* 2H-silicon carbide (10-10) (P63mc), H-terminated 13.4 Å slab: HSE06@PBE calculated band gap 3.58 eV [experimental value: bulk SiC (2H, P63mc): band gap = 3.2 eV]
* arsenic trisulfide (Pnma): PBE+D3(BJ) volume 20.8 Å³ per atom [experimental value: As2S3 (P21/c): volume = 23.38 Å³/atom (diffraction)]
* Ge1 Mn3 (111) (Pm-3m), thickness t = 8.3 Å: PBEsol mean distance to the nearest neighbour 2.480 Å, distance between the film's outermost nuclei 6.539 Å, shortest distance between two atoms 2.464 Å
* MgZn2O3 (P3m1), Y substituting for Mg, under +0.75% of biaxial strain in the (0001) plane ({111} on the underlying cubic axes), 1 in 4: PBE substitution energy -0.50 eV
* Hf1 Sr1 Zn2 (110) (P4/mmm), thickness t = 4.9 Å: PBE work function 3.15 eV
* ordered Zr0.5Ti0.5PdSi2 (Pm), Bi incorporated on the Si sublattice (site 1 of 4), 1 out of 16: PBE (remark: doubtful: it includes the strain energy of another functional's geometry) substitution energy 2.08 eV
* Ba2NaAgCu2O4 (P-1): MACE-MPA-0 (machine-learned potential) (remark: doubtful: the cell and its end members may not have kept one structure) energy of mixing from BaAgCuO2 and BaNaCuO2 in the C2/c structure -20.14 meV/atom
* B2 P1 Sb1 (P3m1): SevenNet-0 (machine-learned potential) volume 15.1 Å³ per atom
* HfTiSSe3 (C2/m): LDA density of states within about 0.4 eV of the Fermi level 0.271 states/eV per atom
* C1 In1 Mg1 Zr1 (P-6m2), neutral Zr vacancy, 32-atom host supercell, chemical potentials taken from the elemental phases: PBEsol defect formation energy 5.65 eV
* Mg2 O7 Zn5 (R3m), neutral Zn vacancy (site 3 of 5), 42-atom host supercell, chemical potentials taken from the elemental phases: r²SCAN+D4 (remark: doubtful: it includes the strain energy of another functional's geometry) defect formation energy 6.20 eV
* Ba1 O6 Pb1 S1 (110) (F-43m), thickness t = 8.8 Å: r²SCAN (remark: doubtful: it includes the strain energy of another functional's geometry) surface energy 0.55 J/m²
* TiMoN2 (P-6): SCAN density of states within about 0.4 eV of the Fermi level 0.282 states/eV per atom
* ordered AlAs0.5P0.5 (P-4m2): LAK volume 22.1 Å³ per atom
* hcp scandium (10-10) (P63/mmc), thickness t = 11.4 Å: PBEsol surface energy 1.32 J/m²
* ordered Ba0.5Sr1.5H3NSe6 (P-6): PBE volume 23.1 Å³ per atom
* Ca1 In2 P2 (11-20) (P63/mmc), thickness t = 6.0 Å: PW91 work function 4.22 eV
* ordered In0.2Ga0.8P (010) (Cm), thickness t = 7.8 Å: r²SCAN surface energy 0.83 J/m²
* ordered RbBr0.5I0.5 (110) (P4/mmm), thickness t = 17.7 Å: PBEsol surface energy 0.08 J/m²
* Bi1 Sb3 Te6 (Cm), neutral antisite Bi on the Sb sublattice (site 2 of 3), 30-atom simulation cell: PBE+D3(BJ) mean outward shift of the defect site's first shell of neighbours 0.047 Å, largest shift of a host atom 0.077 Å
* B1 sodium chloride (110), thickness t = 7.9 Å: HSE06@PBE calculated smallest direct gap 5.645 eV [experimental value: bulk NaCl (Fm-3m): band gap = 8.9 eV]
* Ag2 W3 (010) (Fmmm), thickness t = 6.7 Å: AM05 density of states within about 0.2 eV of the Fermi level 0.603 states/eV per atom
* Ba1 O6 Pb1 Sn1 Zr1 (F-43m): PBE density 7.386 g/cm³, mean distance to the nearest neighbour 2.260 Å, lattice constant a 8.363 Å, mean distance from Ba to its 12 nearest neighbours 2.957 Å, mean distance from Pb to its 12 nearest neighbours 2.957 Å
* Al2 Ga3 In1 N3 P3 (P31m), neutral P vacancy (next to 1 Al and 3 Ga), 36-atom host supercell, chemical potentials taken from the elemental phases: PBE defect formation energy 1.24 eV
* ordered Ge0.75Si0.25 (10-10) (P63mc), H-terminated 3.4 Å slab: HSE06@PBE ionization potential 5.27 eV
* Ge2 Ni1 Pd3 Si2 (Pm): RPBE volume 15.6 Å³ per atom
* ordered In0.25Ga0.25Al0.5As0.25Sb0.75 (Pm): PBEsol mean distance from Ga to its 4 nearest neighbours 2.593 Å, mean distance from In to its 4 nearest neighbours 2.763 Å
* rock-salt magnesium oxide (110), thickness t = 17.9 Å: r²SCAN+rVV10 electron affinity 2.23 eV [experimental value: MgO (rocksalt, Fm-3m): electron affinity = 0.85 eV (300 K)]
* Al6 As1 P5 (Pmm2), neutral H in an interstitial position, 24-atom simulation cell: PBE (remark: doubtful) net spin moment of the cell 0.111 μB, largest spin moment on one atom 0.011 μB
* Ba1 O4 Sr1 Zr1 (Cmcm): PBEsol volume 15.9 Å³ per atom
* Co2 Fe3 Ni1 (P4/mmm): PBEsol density of states within about 0.4 eV of the Fermi level 1.025 states/eV per atom, spin polarisation near the Fermi level -68.75 %, largest spin moment on one atom 2.787 μB
* ordered AlSe0.5S0.5 (R3m), 2D sheet, 2-layer-thick film: PBE0@PBE calculated band gap 3.13 eV